Simulation summary

Ge5Si (space group Imm2, orthorhombic) by r²SCAN (remark: without LO-TO splitting) -> highest zone-center phonon 395 cm-1
TaRuSi (space group Ima2, orthorhombic) by r²SCAN -> lattice constant a 7.262 Å, lattice constant b 11.15 Å, lattice constant c 6.473 Å, density 11.79 g/cm³, mean distance to the nearest neighbour 2.510 Å, shortest distance from Ta to its first shell of neighbours 2.565 Å [expt.: a = 7.132, b = 11.292, c = 6.547 Å (orthorhombic TiFeSi type, 300 K, powder XRD, on the paper's own axes)]
Ru2GeSi (space group P21) by MACE-MPA-0 (machine-learned potential) -> bulk modulus 166 GPa
Li4AgCl5 (space group R-3m, rhombohedral), -1% uniaxial deformation along [11-20] by GGA-PBE -> energy relative to the unstrained cell 0.284 meV/atom, uniaxial stress, positive in tension -0.431 GPa
ordered In0.75Sc0.25N (space group P-43m, cubic), lattice parameters set to Y3ScN4 values by AM05 -> theoretical smallest direct gap 0.818 eV
ordered GaP0.2As0.8 (space group R3m, rhombohedral), ε_biax = +0.5% in the (0001) plane by GGA-PBE -> lattice constant a 4.050 Å, lattice constant c 49.25 Å, density 4.837 g/cm³, mean distance to the nearest neighbour 2.461 Å, shortest distance from P to its first shell of neighbours 2.389 Å, longest distance from P to its first shell of neighbours 2.452 Å
InAlAsSb (space group Pmm2, orthorhombic), lattice parameters set to InAlPSb values by SCAN -> theoretical band gap 0.46 eV
ordered Si0.5Ge0.25Sn0.25 (space group P3m1, trigonal), +1.5% uniaxial deformation along [11-20] by GGA-PBE -> volume 25.2 Å³/atom
Ga2SeTe2, two-dimensional structure, lattice parameters set to Sc2SeTe2 values by DFT-LDA (remark: without LO-TO splitting) -> highest zone-center phonon 181 cm-1
SiC (space group Amm2, orthorhombic), ε_biax = +1% in the (001) plane by non-SCC DFTB (tight binding) -> volume 11.5 Å³/atom [expt.: unstrained SiC (R3m): volume = 10.36 Å³/atom (diffraction)]
Ta3WC2N2 (space group Cm) by PET-OMAD-S (machine-learned potential) -> bulk modulus 320 GPa
V6AlP (space group Pm-3, cubic) by SevenNet-l3i5 (machine-learned potential) -> formation energy -0.39 eV/atom
Mg2TiGeO6 (space group R3), +1.6% biaxial strain in the (0001) plane, other dimensions held by GGA-PBE (remark: doubtful) -> hole mass (harmonic mean over directions) 1.885 m_e
CoFe3 (space group P4/mmm, tetragonal), ε_biax = +1.5% in the (001) plane by LAK -> magnetic moment 2.46 μB/atom [expt.: unstrained CoFe3 (phase not stated): saturation moment per atom = 2.5 μB (approximate peak value of Fe-Co alloys near this composition)]
TiWO5 (space group Amm2, orthorhombic), +3% uniaxial deformation along [001] by GGA-PBEsol -> density of states within about 0.2 eV of the Fermi level 0.089 states/eV per atom
ZnFe2S4 (space group Fd-3m, cubic) by GGA-PBEsol -> volume 15.4 Å³/atom